First-principles data

1. hexagonal intermetallic Y$_{3}$ZnIn$_{2}$Al$_{3}$ (P$\bar{6}$2m, hexagonal): SevenNet-l3i5 (machine-learned potential) atomic volume 22 Å^3/atom
2. cubic intermetallic VZn$_{7}$ (Fm$\bar{3}$m, cubic): PBEsol atomic volume 14 Å^3/atom
3. cubic magnesium zinc telluride Mg$_{3}$ZnTe$_{4}$ (P$\bar{4}$3m, cubic), +1.5% biaxial strain in the (111) plane: MS1 atomic volume 33 Å^3/atom
4. cubic intermetallic MgZrIrMn (F$\bar{4}$3m, cubic): HSE06 atomic volume 17 Å^3/atom
5. CuAu-I AlGaAs$_{2}$, at 3 GPa: PET-OMat-S (machine-learned potential) atomic volume 23 Å^3/atom
6. VIr2Rh (P4/mmm): HSE06 atomic volume 13 Å^3/atom
7. orthorhombic BaAsF (Cmcm, orthorhombic), -2% biaxial strain in the (001) plane: r2SCAN atomic volume 23 Å^3/atom
8. tetragonal intermetallic MgMoIr$_{2}$ (P4/mmm, tetragonal): PET-OMat-S (machine-learned potential) atomic volume 15 Å^3/atom
9. monoclinic pentalithium gallate (Li$_{5}$GaO$_{4}$) (P2/m, monoclinic): WC atomic volume 8 Å^3/atom; vs experimental value: Li5GaO4 (Pbca): volume = 9.60 Å³/atom (diffraction)
10. monoclinic rubidium calcium thorium oxide Rb$_{2}$CaThO$_{4}$ (P2/m, monoclinic), +2.4% biaxial strain in the (010) plane: r2SCAN+D4+SOC atomic volume 19 Å^3/atom
11. orthorhombic cadmium zinc telluride Cd$_{3}$ZnTe$_{4}$ (Amm2, orthorhombic): PBE0-1/3 atomic volume 33 Å^3/atom
12. rhombohedral Bi$_{3}$Al$_{3}$KCs$_{2}$H$_{3}$ (R3, rhombohedral): r2SCAN+D3(BJ) atomic volume 28 Å^3/atom
13. monoclinic indium gallium aluminum antimonide InGa$_{3}$Al$_{2}$Sb$_{6}$ (Cm, monoclinic): r2SCAN atomic volume 30 Å^3/atom
14. orthorhombic intermetallic MoIr$_{5}$ (Cmmm, orthorhombic), at 8 GPa: PET-OMat-S (machine-learned potential) atomic volume 14 Å^3/atom
15. tetragonal lithium cadmium aluminum selenide LiCd$_{2}$AlSe$_{4}$ (I$\bar{4}$2m, tetragonal): r2SCAN+D3(BJ) atomic volume 26 Å^3/atom
16. tetragonal Al$_{2}$GaN$_{2}$P (I$\bar{4}$m2, tetragonal): PET-OMat-S (machine-learned potential) atomic volume 14 Å^3/atom
17. rhombohedral Pd$_{6}$Te$_{3}$Se (R3, rhombohedral): MACE-MPA-0 (machine-learned potential) atomic volume 21 Å^3/atom
18. tetragonal Ru$_{2}$SrGeAs (I4mm, tetragonal), +3% biaxial strain in the (001) plane: PET-OMat-S (machine-learned potential) atomic volume 20 Å^3/atom
19. hexagonal scandium copper silicide ScCuSi (P6$_{3}$/mmc, hexagonal): HSE06 atomic volume 16 Å^3/atom
20. half-Heusler NiTiGe: LDA atomic volume 14 Å^3/atom
21. monoclinic Nb$_{3}$TaAs$_{2}$P$_{2}$ (Cm, monoclinic), -1.2% biaxial strain in the (001) plane: r2SCAN atomic volume 16 Å^3/atom
22. orthorhombic Au$_{2}$Sr$_{2}$PSb (Amm2, orthorhombic): r2SCAN atomic volume 26 Å^3/atom
23. Ge3Si3C2 (Pmm2), at 4.5 GPa: PBEsol atomic volume 15 Å^3/atom
24. cubic strontium magnesium silicide SrMg$_{3}$Si$_{2}$ (Pn$\bar{3}$m, cubic): r2SCAN atomic volume 26 Å^3/atom